Computed values

Cd2Si2PSbAs2 [C2], +2% uniaxial strain along [010]
functional: r2SCAN0
mean atomic volume: 24.5 Å^3/atom

Hf2ZrRh [P4/mmm]
functional: r²SCAN
mean atomic volume: 19.8 Å^3/atom

Au3Ga [Pm-3m]
functional: PET-OMAD-S (machine-learned potential)
mean atomic volume: 16.7 Å^3/atom

cubic BaMoO3, +0.5% strain applied along the [001] axis
functional: WC
mean atomic volume: 13.0 Å^3/atom

ZrCoNiZn [F-43m], +0.5% strain applied along the [111] axis
functional: GGA-PBEsol
mean atomic volume: 13.4 Å^3/atom

Ti2CoAl3 [R-3m], 2 GPa
functional: DFT-LDA
mean atomic volume: 13.9 Å^3/atom

VCo3 [Pm-3m]
functional: HSE
mean atomic volume: 10.3 Å^3/atom
experiment: VCo3 (P6/mmm): volume = 11.21 Å³/atom (diffraction)

Rb2Sr2AsSb [P4mm]
functional: PBEsol+D3(BJ)
mean atomic volume: 38.7 Å^3/atom

Ca2Ir2GaSi [P4mm]
functional: OFR2
mean atomic volume: 20.0 Å^3/atom

Pd6CuAu2Zn3 [Cmmm]
functional: GGA-PBEsol
mean atomic volume: 14.3 Å^3/atom

TiPt2Se6 [P-3m1], 2 GPa
functional: r2SCAN+D3(BJ)
mean atomic volume: 20.5 Å^3/atom

MnNb [Pm-3m]
functional: PET-OMAD-S (machine-learned potential)
mean atomic volume: 13.8 Å^3/atom

TiTeH2 [R-3m]
functional: r2SCAN+rVV10
mean atomic volume: 12.9 Å^3/atom

InGe [P4/mmm]
functional: HISS
mean atomic volume: 22.2 Å^3/atom

rutile NbO2 [P42/mnm]
functional: HSE
mean atomic volume: 11.6 Å^3/atom
experiment: NbO2 (I41/a): volume = 11.68 Å³/atom (diffraction)

HfSn3Zr4P2 [Fmmm]
functional: HSE
mean atomic volume: 24.3 Å^3/atom